Calculations on Pt1 S2 Se2 Sn1 (P2/m) with PBE+D3(BJ) yield a lattice parameter a of 5.422 Å, a b-axis lattice constant of 3.734 Å, a length of lattice vector c of 6.404 Å, a density of 6.864 g/cm3, a mean nearest-neighbour (NN) spacing of 2.478 Å and a β (conventional cell) of 91.08 deg.
Calculations on N3 Ti2 Zr1 (Immm) ((001) biaxial strain, ε = -1%) with DFT-r2SCAN yield a lattice parameter a of 3.057 Å, a b-axis lattice constant of 4.339 Å, a length of lattice vector c of 9.336 Å, a density of 6.142 g/cm3, a mean nearest-neighbour (NN) spacing of 2.123 Å and a shortest center-to-vertex distance in the N coordination polyhedron of 2.100 Å.
With DFT-PBEsol, we obtain for Be4 La2 O10 Sc1 Y1 (P1) (-2% uniaxial strain parallel to [001]) a lattice parameter a of 5.146 Å, a b-axis lattice constant of 5.194 Å, a length of lattice vector c of 7.090 Å, a density of 5.333 g/cm3, a mean nearest-neighbour (NN) spacing of 1.753 Å and a shortest center-to-vertex distance in the O coordination polyhedron of 1.583 Å.
Calculations on ordered In₀.₇₅Ga₀.₂₅Te (P3m1) ((0001) biaxial strain, ε = -3%) with r2SCAN+D3(BJ) yield a lattice parameter a of 4.125 Å, a length of lattice vector c of 17.97 Å, a density of 5.800 g/cm3, a mean nearest-neighbour (NN) spacing of 2.730 Å, a shortest center-to-vertex distance in the Ga coordination polyhedron of 2.603 Å and a longest Ga bond length in the first coordination shell of 2.685 Å.
With DFT-PBEsol, we obtain for Cd1 Cu2 Si1 Te4 (I4̄2m) (pressure: 4 GPa) a lattice parameter a of 5.979 Å, a length of lattice vector c of 11.52 Å, a density of 6.277 g/cm3 and a mean nearest-neighbour (NN) spacing of 2.527 Å. Experiment gives Cd1 Cu2 Si1 Te4 (tetragonal, I-42m) at ambient pressure a = 6.12, c = 11.79 Å and a density of 5.8811 g/cm³ (calculated from X-ray cell).
Calculations on Al1 Ga2 O6 Sc1 (R3) (-2.4% uniaxial strain parallel to [0001]) with DFT-PBEsol yield a lattice parameter a of 5.069 Å, a length of lattice vector c of 13.09 Å, a density of 5.256 g/cm3, a mean nearest-neighbour (NN) spacing of 1.920 Å, a shortest center-to-vertex distance in the Sc coordination polyhedron of 2.022 Å and a longest Sc bond length in the first coordination shell of 2.191 Å.
Calculations on Ge1 Sb7 Zr4 (Pm) ((001) biaxial strain, ε = +1.6%) with DFT-r2SCAN yield a lattice parameter a of 7.450 Å, a b-axis lattice constant of 4.050 Å, a length of lattice vector c of 9.578 Å, a density of 7.411 g/cm3, a mean nearest-neighbour (NN) spacing of 2.961 Å and a shortest center-to-vertex distance in the Ge coordination polyhedron of 2.816 Å.
Calculations on N5 Ta4 W1 (P6̄m2) (-2% uniaxial strain parallel to [0001]) with DFT-r2SCAN yield a lattice parameter a of 2.945 Å, a length of lattice vector c of 14.09 Å, a density of 15.34 g/cm3, a mean nearest-neighbour (NN) spacing of 2.203 Å, a shortest center-to-vertex distance in the N coordination polyhedron of 2.183 Å and a longest N bond length in the first coordination shell of 2.218 Å.
With DFT-PBE, we obtain for Ca1 I1 N1 Na2 (P4/mmm) a lattice parameter a of 4.960 Å, a length of lattice vector c of 4.739 Å, a density of 3.232 g/cm3 and a mean nearest-neighbour (NN) spacing of 2.626 Å.
With DFT-PBEsol, we obtain for In2NP (P3m1) a lattice parameter a of 3.817 Å, a length of lattice vector c of 6.378 Å, a density of 5.666 g/cm3 and a mean nearest-neighbour (NN) spacing of 2.265 Å.
Calculations on Ge1 O3 Sn1 (C2/m) ((001) biaxial strain, ε = -1.5%) with r2SCAN+D3(BJ) yield a lattice parameter a of 13.83 Å, a b-axis lattice constant of 2.928 Å, a length of lattice vector c of 7.399 Å, a density of 5.907 g/cm3, a mean nearest-neighbour (NN) spacing of 1.928 Å and a shortest center-to-vertex distance in the Sn coordination polyhedron of 2.101 Å.
With DFT-PBEsol, we obtain for 2H-copper aluminum oxide (P6₃/mmc) (pressure: 10 GPa) a lattice parameter a of 2.789 Å, a length of lattice vector c of 11.19 Å, a density of 5.397 g/cm3, a mean nearest-neighbour (NN) spacing of 1.843 Å, a shortest center-to-vertex distance in the O coordination polyhedron of 1.832 Å and a longest O bond length in the first coordination shell of 1.878 Å. Experimentally, CuAlO2 (P63/mmc) at ambient pressure has a = 2.858, c = 11.293 Å (diffraction). Experimentally, CuAlO2 (rhombohedral, R-3m) at ambient pressure has a density of 5.104 g/cm³ (X-ray).
Calculations on Ga1 In1 O6 Zn3 (R3m) (pressure: 3 GPa) with DFT-PBEsol yield a lattice parameter a of 3.274 Å, a length of lattice vector c of 41.22 Å, a density of 6.207 g/cm3, a mean nearest-neighbour (NN) spacing of 1.963 Å, a shortest center-to-vertex distance in the In coordination polyhedron of 2.176 Å and a longest In bond length in the first coordination shell of 2.180 Å.
Calculations on silver arsenide (Pmm2) with DFT-r2SCAN yield a lattice parameter a of 2.988 Å, a b-axis lattice constant of 4.693 Å, a length of lattice vector c of 5.106 Å, a density of 9.243 g/cm3, a mean nearest-neighbour (NN) spacing of 2.873 Å and a shortest center-to-vertex distance in the As coordination polyhedron of 2.864 Å.
Calculations on SnSi3O8 (C2/m) (-1% uniaxial strain along [010]) with DFT-PBE yield a lattice parameter a of 8.699 Å, a b-axis lattice constant of 5.649 Å, a length of lattice vector c of 4.417 Å, a density of 5.066 g/cm3, a mean nearest-neighbour (NN) spacing of 1.808 Å and a shortest center-to-vertex distance in the Sn coordination polyhedron of 2.007 Å.
With DFT (LDA), we obtain for Au2 Hg1 Sn1 (P6̄m2) (pressure: 0.5 GPa) a lattice parameter a of 4.246 Å, a length of lattice vector c of 16.59 Å, a density of 13.71 g/cm3 and a mean nearest-neighbour (NN) spacing of 2.782 Å.
With DFT-PBEsol, we obtain for C6 Nb1 Ta4 Ti1 (P3m1) (+2.4% uniaxial strain parallel to [0001]) a lattice parameter a of 3.110 Å, a length of lattice vector c of 15.66 Å, a density of 11.85 g/cm3, a mean nearest-neighbour (NN) spacing of 2.215 Å, a shortest center-to-vertex distance in the Ta coordination polyhedron of 2.213 Å and a longest Ta bond length in the first coordination shell of 2.230 Å.
With DFT-PBEsol, we obtain for Ir1 Si4 Ti3 (Pm) (-1% uniaxial strain parallel to [001]) a lattice parameter a of 4.908 Å, a b-axis lattice constant of 3.779 Å, a length of lattice vector c of 6.076 Å, a density of 6.607 g/cm3, a mean nearest-neighbour (NN) spacing of 2.476 Å and a shortest center-to-vertex distance in the Si coordination polyhedron of 2.426 Å.
Calculations on InGaAs2 (Cm) (+0.8% uniaxial strain along [010]) with DFT-PBEsol yield a lattice parameter a of 13.74 Å, a b-axis lattice constant of 4.181 Å, a length of lattice vector c of 7.193 Å, a density of 5.457 g/cm3, a mean nearest-neighbour (NN) spacing of 2.501 Å and a shortest center-to-vertex distance in the As coordination polyhedron of 2.449 Å.
With DFT-r2SCAN, we obtain for Au3 Cu5 Sb8 (P3̄m1) ((0001) biaxial strain, ε = +2%) a lattice parameter a of 4.365 Å, a length of lattice vector c of 20.72 Å, a density of 9.148 g/cm3, a mean nearest-neighbour (NN) spacing of 2.678 Å, a shortest center-to-vertex distance in the Au coordination polyhedron of 2.628 Å and a longest Au bond length in the first coordination shell of 2.901 Å.
With DFT-PBEsol, we obtain for C3 Ge2 Hf1 Si4 (I4̄m2) (-2% uniaxial strain parallel to [001]) a lattice parameter a of 3.412 Å, a length of lattice vector c of 25.49 Å, a density of 5.282 g/cm3, a mean nearest-neighbour (NN) spacing of 2.035 Å, a shortest center-to-vertex distance in the Si coordination polyhedron of 1.910 Å and a longest Si bond length in the first coordination shell of 1.967 Å.
Calculations on chalcopyrite CuInS2 (I-42d) with DFT-PBEsol yield a lattice parameter a of 5.484 Å, a length of lattice vector c of 11.05 Å, a density of 4.845 g/cm3, a mean nearest-neighbour (NN) spacing of 2.334 Å and a shortest Cu nearest-neighbor distance of 2.284 Å. When CuInS2 (I-42d) is measured, a = 5.52 Å (298 K) and the density is 4.74 g/cm³ (chalcopyrite, 298 K).
With PBE+D3(BJ), we obtain for 1T-hafnium diselenide a lattice parameter a of 3.715 Å, a length of lattice vector c of 6.078 Å, a density of 7.689 g/cm3, a mean nearest-neighbour (NN) spacing of 2.666 Å, a shortest center-to-vertex distance in the Se coordination polyhedron of 2.666 Å and a longest Se bond length in the first coordination shell of 2.666 Å. Experimentally, it has a = 3.742, c = 6.153 Å (powder X-ray diffraction) and a density of 7.46 g/cm³.
With rev-vdW-DF2, we obtain for As1 Bi1 Ge2 Te5 (P3m1) (ordered P3m1 structure with 40% unlike-atom pairs) a lattice parameter a of 4.235 Å, a length of lattice vector c of 17.04 Å, a density of 6.698 g/cm3 and a mean nearest-neighbour (NN) spacing of 2.944 Å.